DFT results

[GGA-PBEsol] rock-salt strontium selenide, at 4 GPa: volume = 28 Å³ per atom [measured: SrSe (Fm-3m) at ambient pressure: volume = 30.23 Å³/atom (diffraction)]
[GGA-PBE] BaCd2As2 (space group C2/m): volume = 28 Å³ per atom
[r²SCAN] B2 YAu (space group Pm-3m): volume = 23 Å³ per atom [measured: volume = 22.54 Å³/atom (diffraction)]
[PET-MAD-S 1.6 (machine-learned potential)] InAuPdSn (space group P3m1): volume = 21 Å³ per atom
[GGA-PBEsol] cubic strontium fluoride (space group Fm-3m), at 6 GPa: volume = 15 Å³ per atom [measured: SrF2 (Fm-3m) at ambient pressure: volume = 16.26 Å³/atom (diffraction)]
[PET-OMat-S (machine-learned potential)] LiAlO2 (space group I41/amd): volume = 8 Å³ per atom [measured: LiAlO2 (P41212): volume = 10.43 Å³/atom (345 K, diffraction)]
[PET-OMat-S (machine-learned potential)] fluorite cadmium fluoride (space group Fm-3m), +1.5% biaxial strain in the (001) plane: volume = 14 Å³ per atom [measured: unstrained CdF2 (Fm-3m): volume = 13.03 Å³/atom (diffraction)]
[GGA-PBE] AlBP2 (space group R3m): volume = 16 Å³ per atom
[GFN1-xTB (tight binding)] rock-salt lead telluride, +1.5% biaxial strain in the (001) plane: volume = 31 Å³ per atom [measured: unstrained PbTe (Fm-3m): volume = 33.73 Å³/atom (diffraction)]
[AM05] InPS4 (space group I-4): volume = 25 Å³ per atom [measured: volume = 23.87 Å³/atom (diffraction)]
[GGA-PBEsol] rutile germanium dioxide: volume = 9 Å³ per atom [measured: volume = 9.26 Å³/atom (diffraction)]
[LDA] B2 MgAg, +4.5% biaxial strain in the (001) plane (remark: doubtful: the k-mesh, or the interpolation on it, may be too coarse): volume = 18 Å³ per atom [measured: unstrained MgAg (Pm-3m): volume = 18.00 Å³/atom (diffraction)]
[GGA-PBEsol] Cs2SnBr5Cl (space group I4mm): volume = 34 Å³ per atom
[RPBE] layered lithium cobalt oxide (space group R-3m), -1.5% biaxial strain in the (0001) plane: volume = 8 Å³ per atom [measured: unstrained LiCoO2 (R-3m): volume = 8.06 Å³/atom (diffraction)]
[PBE+D3] Ga2BP3 (space group P3m1): volume = 18 Å³ per atom
[GGA-PBE] silicon: volume = 20 Å³ per atom [measured: volume = 20.02 Å³/atom (diffraction)]
[PET-OMAD-S (machine-learned potential)] SrMoSe4 (space group I41/a): volume = 28 Å³ per atom
[GGA-PBE] zinc oxide, +1% biaxial strain in the (0001) plane: volume = 13 Å³ per atom [measured: unstrained ZnO (P63mc): volume = 11.90 Å³/atom (293 K, diffraction)]
[LDA] CsMgBr3 (space group P63/mmc): volume = 30 Å³ per atom
[GGA-PBEsol] L21 YAu2In: volume = 20 Å³ per atom [measured: volume = 20.47 Å³/atom (diffraction)]
[MACE-MPA-0 (machine-learned potential)] ordered In0.5Ga0.5N (space group R3m), +1.5% uniaxial strain along [0001]: volume = 14 Å³ per atom
[GGA-PBE] chalcopyrite silver aluminum telluride: volume = 31 Å³ per atom [measured: volume = 29.31 Å³/atom (diffraction)]
[GGA-PBEsol] antifluorite lithium selenide (space group Fm-3m): volume = 18 Å³ per atom [measured: volume = 18.05 Å³/atom (diffraction)]
[PBEsol+SOC] Ti3CN2 (space group P-3m1): volume = 9 Å³ per atom